{"compound": "GeC", "space_group": "P42/mnm", "system": "on the lattice of SiC", "method": "GAM", "calculated minimum direct band gap [eV]": 3.050}
{"compound": "wolframite-type GaTaO4", "space_group": "P2/c", "system": "-1.2% equibiaxial strain in (001)", "method": "DFT-HSE06", "calculated minimum direct band gap [eV]": 5.431, "strain energy per atom [meV atom⁻¹]": 3.760, "average in-plane stress (tensile positive) [GPa]": -4.829}
{"compound": "cubic LiZrRhGe", "space_group": "F-43m", "method": "WC", "calculated minimum direct band gap [eV]": 1.904}
{"compound": "cubic HfRuAl2", "space_group": "F-43m", "method": "QSGW", "calculated minimum direct band gap [eV]": 0.254}
{"compound": "tetragonal BaSrCa2Sb2O", "space_group": "I4mm", "method": "TASK", "calculated minimum direct band gap [eV]": 1.729}
{"compound": "tetragonal LiBa4CuC2O10", "space_group": "I-42m", "system": "+1.5% [100] uniaxial strain, lateral dimensions fixed", "method": "GLLB-SC", "calculated minimum direct band gap [eV]": 2.726}
{"compound": "rhombohedral KBiS2", "space_group": "R3m", "system": "under an applied pressure of 3 GPa", "method": "DD-RSH-CAM", "calculated minimum direct band gap [eV]": 2.645, "measured": "KBiS2 (alloy, Fm-3m) at ambient pressure: band gap = 1.23 eV (diffuse reflectance)"}
{"compound": "orthorhombic Ge3SiO8", "space_group": "Cmmm", "method": "DFT-HSE06", "calculated minimum direct band gap [eV]": 4.471}